SiO2 (space group Imma, No. 74), +1.6% biaxial strain in the (100) plane by revPBE+D3(BJ) => calculated energy gap 5.41 eV [experimental value: unstrained SiO2 (amorphous): band gap = 8.8 eV (photoconductivity threshold taken as the gap)]
Se (space group Pmma), +1.5% biaxial strain in the (010) plane by PET-OMat-S (machine-learned potential) (remark: doubtful: it relaxed to a cell whose proportions differ from the given one's by over 8%) => V/N 26.5 Å^3/atom [experimental value: unstrained Se (P21/c): volume = 30.28 Å³/atom (diffraction)]
cubic TaN by r2SCAN => elastic stiffness coefficient c44 42.12 GPa, ν (Hill average) 0.366, longitudinal acoustic velocity (polycrystalline average) 5.687 km s⁻¹, polycrystalline transverse sound velocity 2.610 km s⁻¹, ΘD (elastic) 397.6 K
Sr4AuInN2 (space group Amm2, No. 38), +1.2% uniaxial strain along [100] by PBEsol => maximum first-shell bond length around indium 2.898 Å, average transverse strain -0.338 %
Rb2Pd3Se4 (space group Fddd, No. 70), -0.5% uniaxial strain along [010] by PBEsol => V/N 26.2 Å^3/atom
Cu2In2SnSb (space group P-4m2), +4.5% biaxial strain in the (001) plane, other dimensions held by PBEsol => average nearest-neighbor distance 2.827 Å, minimum first-shell distance around In 2.847 Å, maximum first-shell bond length around indium 2.847 Å
BP (space group F-43m, No. 216), on the lattice of BAs by GW (G0W0@PBE) => calculated energy gap 2.15 eV [experimental value: unstrained BP (F-43m): band gap = 2.1 eV (indirect)]
B2 AlRu (space group Pm-3m) by PBEsol => V/N 13.2 Å^3/atom [experimental value: volume = 13.39 Å³/atom (diffraction)]
BaSrZr2O6 (space group P4/mmm, No. 123) by BLYP (remark: doubtful) => hole effective mass mh* harmonically averaged over directions 1.357 m0
NiFe (space group Cm), +2% biaxial strain in the (001) plane by PBE => total magnetic moment per atom 1.64 μ_B/atom [experimental value: unstrained Fe0.5Ni0.5 (alloy, Fm-3m): saturation moment per atom = 1.69 μB (experimental value quoted from Swartzendruber et al.)]
CdCl2 (space group R-3m, No. 166), -1% biaxial strain in the (0001) plane by PBE+D3(BJ) => calculated lowest direct bandgap 3.685 eV [experimental value: unstrained CdCl2 (R-3m): band gap = 6.4 eV (single crystal, near-normal-incidence reflectance)]
D024 HfPd3 (space group P63/mmc, No. 194) by vdW-DF-cx => electronic density of states near the Fermi level (within about 0.4 eV) 0.158 states/eV per atom
Al5C3N (space group P63/mmc), +2% uniaxial strain along [0001], other dimensions held by PBEsol => average nearest-neighbor distance 1.967 Å, minimum first-shell distance around N 1.924 Å, maximum first-shell bond length around nitrogen 2.046 Å
rock-salt NbN by PBEsol => longitudinal acoustic velocity (polycrystalline average) 7.817 km s⁻¹, polycrystalline transverse sound velocity 4.012 km s⁻¹, ΘD (elastic) 610.9 K [experimental value: Debye temperature = 363 K (calorimetric, heat capacity); NbN (hexagonal epsilon-NbN, P63/mmc): longitudinal speed of sound = 8.77 km/s (ceramic, 300 K, ultrasonic interferometry), transverse speed of sound = 4.91 km/s (ceramic, 300 K, ultrasonic interferometry)]
KLaMn2O6 (space group P4/mmm, No. 123), no spin by PBE (remark: doubtful: it includes the strain energy of another functional's geometry) => energy relative to the FM-initialized state 984.1 meV per Mn atom
SnSb (space group P-6m2, No. 187) by PBEsol => electronic density of states near the Fermi level (within about 0.4 eV) 0.540 states/eV per atom